First-principles data

crystal; symmetry; system; experimental value; functional; volume per atom [Å³ per atom]
Sn3As4; P6_3/m; -; -; PET-MAD-S 1.6 (machine-learned potential); 33
ordered In0.75Ga0.25P; P-43m; -; -; DFT (PBE); 25
CdPbSSe; R3m; under uniaxial strain of -2% in the [0001] direction; -; DFT (PBE); 25
alpha-ZrSi; Pnma; -; volume 17.41 Å³/atom (diffraction); SevenNet-l3i5 (machine-learned potential); 18
Ge2Sn; P3m1; -; -; DFT (PBE); 28
WCl6; Im-3m; -; WCl6 (R-3): volume 25.50 Å³/atom (diffraction); rev-vdW-DF2; 34
AlGa3InSb5; Imm2; -2.4% (001) biaxial strain; -; MACE-MPA-0 (machine-learned potential); 30
CdZnO2; P3m1; +1.5% biaxial strain in the (10-10) plane; -; DFT (r2SCAN); 14
Fe2Cd2OF6; Fd-3m; -; -; PBE+U; 13
MnP-type nickel monosilicide; Pnma; -0.5% (001) biaxial strain; unstrained NiSi (Pnma): volume 12.10 Å³/atom (diffraction); DFT (PBEsol); 12
Ruddlesden-Popper Sr2SnO4; I4/mmm; +1% biaxial strain in the (001) plane; -; DFT (r2SCAN); 15
Hf3SiO8; P2/m; -; -; DFT (PBE); 11
TiNbSr2O6; P4/mmm; at 12 GPa; -; DFT (PBE); 12
RuB2; Pmmn; -1.6% uniaxial strain along [100]; unstrained RuB2 (Pmmn): volume 8.97 Å³/atom (diffraction); PET-MAD-S 1.6 (machine-learned potential); 9
zinc-blende gallium phosphide; F-43m; -1% (001) biaxial strain; unstrained GaP (F-43m): volume 20.24 Å³/atom (diffraction); r2SCAN+D4; 20
HfBaO2F2; R3m; -; -; DFT (PBE); 15